Computed values

1. tetragonal Cd4HgSeTe4 (I-4), uniaxial [110] strain of -2.4%: Stillinger-Weber (force field) volume per atom 32.3 Å³/atom
2. hexagonal Ba2CuZnGe2 (P-6m2): DFT (PBEsol) volume per atom 25.9 Å³/atom
3. cubic MgSc3N (Pm-3m): PET-OMat-S (machine-learned potential) volume per atom 18.5 Å³/atom
4. cubic CoAl2 (Fm-3m): OFR2 volume per atom 14.6 Å³/atom
5. trigonal Ba3OS2 (P-3m1), uniaxial [1-100] strain of +1.6%: LAK volume per atom 29.7 Å³/atom
6. delafossite copper(I) aluminate (R-3m), +3% biaxial strain parallel to (10-10): r²SCAN-L volume per atom 10.4 Å³/atom; vs measured: unstrained CuAlO2 (R-3m): volume = 10.04 Å³/atom (diffraction)
7. tetrarooseveltite (bismuth(III) arsenate): AM05 volume per atom 12.7 Å³/atom; vs measured: volume = 12.58 Å³/atom (diffraction)
8. IrWO4 (I41md): HISS volume per atom 10.9 Å³/atom
9. trigonal HgZn3Te4 (P3m1): r2SCAN meta-GGA volume per atom 30.2 Å³/atom
10. monoclinic Pt3Te2Se4 (Cm): rVV10 volume per atom 23.3 Å³/atom
11. Sc4PdAg (Cmmm): HISS+SOC volume per atom 21.6 Å³/atom
12. Ba2RuZnN (P4/mmm): HISS+SOC volume per atom 25.0 Å³/atom
13. trigonal Ga2AlN3 (P3m1), under 20 GPa: DFT (PBEsol) volume per atom 10.2 Å³/atom
14. monoclinic SrCaY2Au4Zn4 (C2/m), -2.4% biaxial strain parallel to (001): r2SCAN meta-GGA volume per atom 21.7 Å³/atom
15. monoclinic Sn2Ge3Si3 (Cm): r2SCAN meta-GGA volume per atom 24.5 Å³/atom
16. cubic Sr3BiBr3 (Pm-3m): r2SCAN meta-GGA volume per atom 38.8 Å³/atom
17. tetragonal GaAl2P3 (I-4m2), under 1 GPa: PET-OMat-S (machine-learned potential) volume per atom 20.6 Å³/atom
18. orthorhombic SrYAgS2Se (Cmcm): r2SCAN meta-GGA volume per atom 24.4 Å³/atom
19. tetragonal W3Mo5 (P-4m2): EAM (force field) volume per atom 15.8 Å³/atom
20. tetragonal Gd5YAg4Al2 (I4/mmm): SevenNet-0 (machine-learned potential) volume per atom 24.8 Å³/atom
21. orthorhombic Hf2MoSi6 (C222): rMS-RPBEl volume per atom 15.1 Å³/atom
22. triclinic BaSrAl4O8 (P1): AM05 volume per atom 14.5 Å³/atom
23. tetragonal MoGaAs (P4/nmm): DFT-LDA volume per atom 15.2 Å³/atom
24. L12 Mn3Pt, uniaxial [110] strain of +1.2%: mBEEF volume per atom 15.3 Å³/atom; vs measured: unstrained Mn3Pt (Pm-3m): volume = 14.08 Å³/atom (diffraction)